When FeGeSi (Cmmm) (-3% biaxial strain in the (001) plane) is calculated with GGA-PBEsol, the unit-cell parameter a is 4.652 angstrom, the length of lattice vector b is 7.800 angstrom, the length of lattice vector c is 8.221 angstrom, the density ρ is 6.973 g/cm^3, the avg. NN distance rNN is 2.391 angstrom and the smallest first-neighbour distance of iron is 2.326 angstrom.
When rhombohedral BiRuO3 (R3c) is calculated with r²SCAN (remark: doubtful: it includes the strain energy of another functional's geometry), the formation energy per atom is -1.1 eV/atom.
When hexagonal HfZr (P-6m2) is calculated with GGA-PBE, the formation energy per atom is 0.0 eV/atom.
When orthorhombic LiCu3Mn2F12 (Cmmm) is calculated with r²SCAN, the maximum site-projected spin moment is 4.320 Bohr magnetons.
We ran GGA-PBEsol on an ultrathin sheet of Ga2SeS (in-plane strain: +4.5%, biaxial) (remark: doubtful) and found that its electron affinity (EA) is 4.4 eV.
We ran HSEsol on an ultrathin sheet of BN and found that its theoretical Eg is 5.8 eV.
When SnO2 (rutile, P42/mnm) is measured, the highest zone-centre phonon is 782 cm⁻¹ (single crystal, B2g, Raman active). When SnO2 (P42/nmc) is calculated with DFT-LDA (remark: without LO-TO splitting), the highest Γ-point phonon frequency is 720 cm^-1.
We ran revPBE+D3(BJ) on orthorhombic tridymite (SiO2) (C222_1) (uniaxial strain ∥ [010]: +4.5%) (remark: doubtful) and found that its hole eff. mass (directional harmonic avg.) is 2.671 m_0.
We ran PET-OMat-S (machine-learned potential) on tetragonal InYAl2N4 (P-42m) and found that its lowest q = 0 optical phonon frequency ν_opt (minus sign if imaginary) is 130.6 cm^-1.
We ran vdW-DF-C09 on trigonal TiMo2NbS8 (P3m1) (-1% biaxial strain parallel to (0001)) and found that its electronic DOS in a window of about ±0.4 eV centered on the Fermi energy is 0.277 states/eV per atom.
We ran GGA-PBEsol on tetragonal TiRu2Al (P4/mmm) (uniaxial strain ∥ [001]: +3%) and found that its lowest q = 0 optical phonon frequency ν_opt (minus sign if imaginary) is 154.8 cm^-1.
We ran DFT-LDA on SiC (P63/mmc) (+1% uniaxial strain along [11-20]) and found that its lowest q = 0 optical phonon frequency ν_opt (minus sign if imaginary) is 164.8 cm^-1.
When cubic PbZrO3 (Pm-3m) (constrained to the PbTiO3 lattice) is calculated with DFT-LDA, the hole eff. mass (directional harmonic avg.) is 0.379 m_0.
When monoclinic Hf3Zr3O2 (C2) is calculated with SevenNet-l3i5 (machine-learned potential) (remark: without LO-TO splitting), the highest Γ-point phonon frequency is 330 cm^-1.
When trigonal In5GaSe5S (P3m1) is calculated with PBE+D3(BJ), the formation energy per atom is -0.5 eV/atom.
When hexagonal CdSiN2 (P-6m2) is calculated with PBE+D3(BJ), the density ρ is 4.840 g/cm^3, the avg. NN distance rNN is 1.956 angstrom, the unit-cell parameter a is 3.388 angstrom, the length of lattice vector c is 5.814 angstrom and the average of the 3 shortest interatomic distances from the Cd site is 1.956 angstrom.
When orthorhombic TaNbMo2Ni12 (Pmm2) is calculated with DFT-LDA, the electronic DOS in a window of about ±0.4 eV centered on the Fermi energy is 0.684 states/eV per atom.
When orthorhombic BaSrHf2O6 (Imm2) is calculated with GGA-PBEsol, the theoretical minimum direct band gap is 3.929 eV.
We ran PET-OMat-S (machine-learned potential) on cubic ZrCd2 (Fd-3m) and found that its lowest q = 0 optical phonon frequency ν_opt (minus sign if imaginary) is 23.17 cm^-1.
When orthorhombic Ta2Mo2Co11Ni (Amm2) is calculated with MACE-MPA-0 (machine-learned potential), the incompressibility is 231 GPa.
When tetragonal Sr2NbTiO6 (P4/mmm) (at a pressure of 8 GPa) is calculated with r²SCAN, the electronic DOS in a window of about ±0.2 eV centered on the Fermi energy is 0.184 states/eV per atom.
When In2Ga2SeTe3 (Fmm2) (+4.5% uniaxial strain along [010], other dimensions held) is calculated with GGA-PBE, the strain energy is 5.470 meV/atom and the uniaxial stress (tension positive) is 1.263 GPa.
When tetragonal AgIn2Sn2 (I4mm) (-0.75% biaxial strain parallel to (001)) is calculated with SevenNet-0 (machine-learned potential), the atomic volume is 26 Å^3/atom.
When monoclinic Ta4Nb2N3 (Cm) (-1% biaxial strain parallel to (001)) is calculated with r²SCAN, the electronic DOS in a window of about ±0.2 eV centered on the Fermi energy is 0.340 states/eV per atom and the mean in-plane stress σ∥ (positive = tensile) is -4.526 GPa.
We ran r²SCAN on orthorhombic SnCd3Se3Te (Pmmm) and found that its electronic DOS in a window of about ±0.2 eV centered on the Fermi energy is 0.146 states/eV per atom.
When Sr2TiSnO6 (Pmm2) is calculated with GW (G₀W₀@PBE), the theoretical minimum direct band gap is 4.435 eV.
Experiment gives unstrained Fe (Im-3m) a volume of 11.77 Å³/atom (300 K, diffraction). We ran GGA-PBE on hcp Fe (P6_3/mmc) (+0.75% biaxial strain parallel to (10-10)) (remark: doubtful) and found that its atomic volume is 10 Å^3/atom.
We ran GGA-PBE on MgZnF4 (P-421m) and found that its formation energy per atom is -2.9 eV/atom.
We ran GW (G₀W₀@PBEsol) on Au2WS4 (P-42m) (+1.5% uniaxial strain along [110]) and found that its theoretical minimum direct band gap is 1.773 eV.
When trigonal ZrSiC2 (P3m1) (at a pressure of 6 GPa) is calculated with HSE06@PBE (remark: doubtful: the step to a band edge, which was taken from another method's bands, may not hold here), the theoretical minimum direct band gap is 0.825 eV.
We ran DFT-LDA on trigonal LiBSe2 (P3m1) (-1.5% biaxial strain parallel to (0001)) and found that its lowest q = 0 optical phonon frequency ν_opt (minus sign if imaginary) is 61.16 cm^-1.
We ran HSE on a sheet of Zr3S2Se4 and found that its theoretical minimum direct band gap is 1.524 eV.